ScGa₃O₆ (Cm) (keeping the AlGa₃O₆ lattice) was studied in GGA-PBEsol, where its calculated energy band gap equals 3.30 eV.

Measurements on HFeO2 (Cmc21) at ambient pressure find a volume of 9.31 Å³/atom (diffraction). HFeO₂ (P1̄) (P = 2 GPa) was studied in revTPSS (remark: doubtful: the cell isn't fully relaxed), where its volume equals 8.7 A^3/atom.

Na₆S₅O (P3) was studied in GGA-PBEsol, where its conduction-band effective mass equals 0.39 mₑ.

NbMoCN (P3m1) was studied in r²SCAN, where its calculated energy band gap equals 0.00 eV.

PdSi (Pmmn) (keeping the NiSi lattice) was studied in GGA-PBE (remark: without LO-TO splitting), where its highest phonon wavenumber at q = 0 (without LO–TO splitting) equals 493 1/cm.

Within LDA, Ge₂SiN₄ (Pm) is found to have a calculated energy band gap of 3.12 eV.

Measurements on PbSb2O6 (P-31m) find a volume of 14.49 Å³/atom (diffraction). PbSb₂O₆ (P3̄1m) was studied in GGA-PBEsol, where its volume equals 14.7 A^3/atom.

Experimentally, ZnSnO3 (R-3) has a = 5.284, c = 14.091 Å (powder, X-ray diffraction). Within GGA-PBE, ilmenite-type ZnSnO3 (R-3) is found to have an a-axis length of 5.378 Å, a lattice constant c of 14.29 Å, a crystallographic density Dx of 6.458 g/cc and an average nearest-neighbor distance of 2.058 Å.

Measurements on BaTiO3 (P4mm) find a volume of 12.81 Å³/atom (298 K, diffraction). tetragonal BaTiO₃ (P4mm) was studied in MACE-MPA-0 (machine-learned potential), where its volume equals 13.4 A^3/atom.

Experiment gives Cd0.5Zn0.5S0.5Se0.5 (wurtzite, P63mc) a band gap of 2.43 eV (film, 300 K, optical transmission). Within RPBE, CdZnSSe (Pmm2) is found to have a calculated lowest direct band-gap energy E_dir of 1.189 eV.

Within GGA-PBEsol, Ge₅C₃ (Cm) (biaxial ε∥ = +1.5%, (001) plane) is found to have a distance from Ge to its farthest first-shell neighbor of 2.408 Å and a strain component in the direction normal to (001) of -1.139 %.

rock-salt SrSe (Fm-3m) (-1.2% uniaxial strain along [001]) was studied in GGA-PBEsol, where its reciprocal of the direction-averaged inverse hole effective mass equals 0.399 mₑ, its energy relative to the unstrained structure equals 1.520 meV/atom and its tension-positive uniaxial stress equals -1.338 GPa.

In the lab, SnO2 (P42/mnm) shows a band gap of 3.6 eV (bulk). rutile SnO2 (P42/mnm) was studied in HSE06, where its calculated lowest direct band-gap energy E_dir equals 2.374 eV.

HfZr2SiO8 (C222) was studied in GGA-PBEsol, where its calculated energy band gap equals 3.49 eV.

Within PBE+D3, AuAlI₄ (R3̄m) is found to have a density of states within about 0.2 eV of the Fermi energy of 0.977 states/eV per atom.

Within HSE06, In4TeSeS2 (P3m1) (+1% biaxial strain in the (0001) plane) is found to have a calculated lowest direct band-gap energy E_dir of 0.847 eV.

A 2D form of SnSe₂ (keeping the SnS₂ lattice) was studied in GGA-PBEsol, where its IP equals 5.49 eV.

Ta2Ti2CN (Pm) was studied in GGA-PBE, where its formation enthalpy equals -0.90 eV per atom.

CdHfO₂Se (P4/mmm) was studied in PET-OMat-S (machine-learned potential), where its volume equals 18.3 A^3/atom.

Within LDA, GaAl3O6 (R3) (+1.5% biaxial strain in the (0001) plane, other dimensions held) (remark: without LO-TO splitting) is found to have a highest phonon wavenumber at q = 0 (without LO–TO splitting) of 706 1/cm.

NbCo (P6̄m2) was studied in GGA-PBEsol, where its volume equals 13.9 A^3/atom.

As measured, unstrained Mg (P63/mmc) has a volume of 23.79 Å³/atom (diffraction). Within GGA-PBEsol, hcp Mg (P63/mmc) (-3.6% biaxial strain in the (11-20) plane) is found to have a volume of 21.7 A^3/atom.

WS₃ (Pm3̄m) (biaxial ε∥ = +3%, (001) plane) was studied in r²SCAN, where its volume equals 26.6 A^3/atom.

Within GGA-PBE, BaMnAs (P2₁2₁2₁) is found to have a net magnetization of 0.00 μB per atom.